HSE run on CuGaTe2 (Cm) finished: mean atomic volume = 27.8 Å3/atom
rev-vdW-DF2 run on TaO2 (P-3m1, #164) finished: lowest q = 0 optical phonon frequency ν_opt (minus sign if imaginary) = 325.0 cm^-1
r2SCAN+SOC run on Au2IrCoSr8 (I4/mmm, #139) finished: theoretical bandgap = 0.00 eV
vdW-DF-C09 run on SnSi3 (P-3m1, #164), on the lattice of GeSi3 finished: electronic DOS in a window of about ±0.2 eV centered on the Fermi energy = 0.134 states/eV per atom
PET-OMAD-S (machine-learned potential) run on ScCsSSe (R3m, #160) finished: formation enthalpy = -1.68 eV atom⁻¹
rVV10 run on InGeS3 (C2/m, #12), -1% biaxial strain in the (001) plane finished: mean atomic volume = 23.4 Å3/atom
vdW-DF3-opt2 run on Sn2ZrS5Se (P3m1, #156) finished: mean atomic volume = 23.2 Å3/atom
LDA run on Ag5Sr (F-43m, #216), at 2 GPa finished: mean atomic volume = 18.9 Å3/atom; vs observed: Ag5Sr (P6/mmm) at ambient pressure: volume 21.47 Å³/atom (diffraction)
SevenNet-l3i5+D3(BJ) (machine-learned potential) run on Bi4S4Br2ICl (Fmm2, #42) (remark: doubtful: it relaxed to a cell whose proportions differ from the given one's by over 8%) finished: formation enthalpy = -0.68 eV atom⁻¹
r²SCAN run on AgAuHgSiSeTe3 (P1) (remark: without LO-TO splitting) finished: highest-frequency Γ mode without LO–TO splitting = 403 cm^-1
LDA run on ZnCoZr (Cmcm, #63) finished: formation enthalpy = -0.44 eV atom⁻¹
GGA-PBEsol run on Mo2C (P-31m, #162) finished: lattice parameter a = 5.184 Å, lattice parameter c = 4.729 Å, mass density = 9.229 g/cm^3, average nearest-neighbor distance = 2.090 Å; vs observed: Mo2C (hexagonal close-packed, P63/mmc): density 9.2 g/cm³ (X-ray density)
r²SCAN run on Ti3InN2 (P63/mmc) finished: phonon-limited basal-plane resistivity at 300 K = 85.64 micro-ohm cm, phonon-limited electrical resistivity ρ_c at 300 K = 79.91 micro-ohm cm, electron-phonon coupling constant λ = 0.690, electron mean free path λ (300 K) = 2.458 nm
PET-OMAD-S (machine-learned potential) run on Al4PAs2Sb (R3m, #160) finished: Hill-averaged shear modulus G_H = 33.27 GPa, VRH Young's modulus = 85.32 GPa, elastic stiffness constant C11 = 112.9 GPa, elastic stiffness constant C12 = 43.26 GPa, elastic stiffness constant C13 = 36.48 GPa, elastic stiffness constant C33 = 129.9 GPa
HSE run on ScKO2 (P63/mmc, #194) finished: theoretical bandgap = 5.49 eV
SevenNet-0 (machine-learned potential) run on Ba2H2O2ClBr (P3m1) finished: lowest q = 0 optical phonon frequency ν_opt (minus sign if imaginary) = 29.79 cm^-1